DFT results

NbTe3 in P21/m / r2SCAN+rVV10 / volume: 27.4 Å3/atom
LaMgPb in P-62m / DFT-PBE / volume: 29.8 Å3/atom
orthorhombic Cr3GeC in No. 63 / DFT-r2SCAN / volume: 11.8 Å3/atom
tetragonal Li2PbF4 in No. 121 / DFT-r2SCAN / volume: 13.7 Å3/atom
NaIn2S3 in P-3m1 / r2SCAN+rVV10 / volume: 21.0 Å3/atom
vacancy-ordered double perovskite rubidium hexabromostannate / r2SCAN+rVV10 / volume: 33.0 Å3/atom
orthorhombic Al2SnO4 in No. 40 / r2SCAN+rVV10 / volume: 13.8 Å3/atom
Pd7Be in R3 / DFT-r2SCAN / volume: 14.3 Å3/atom
CsAu3 in I41/amd / DFT-r2SCAN / volume: 33.2 Å3/atom
NaLiS in P4/nmm / DFT-HSE06 / volume: 17.4 Å3/atom
RbGeBr3 in R3m / optB86b-vdW / volume: 33.3 Å3/atom [measured: RbGeBr3 (Pna21): volume 34.80 Å³/atom (diffraction)]
orthorhombic Y2Cu2In in No. 65 / DFT-r2SCAN / volume: 21.4 Å3/atom
r-BN in R3m / r2SCAN+D4 / volume: 8.9 Å3/atom [measured: BN (F-43m): volume 5.91 Å³/atom (diffraction)]
trigonal manganese bromide (MnBr2) in No. 164 / r2SCAN+U / volume: 28.5 Å3/atom
beta-lead(II) oxide in No. 57 / DFT-r2SCAN / volume: 20.5 Å3/atom [measured: volume 19.30 Å³/atom (diffraction)]
hexagonal MgPd3In2 in No. 191 / DFT-PBEsol / volume: 19.6 Å3/atom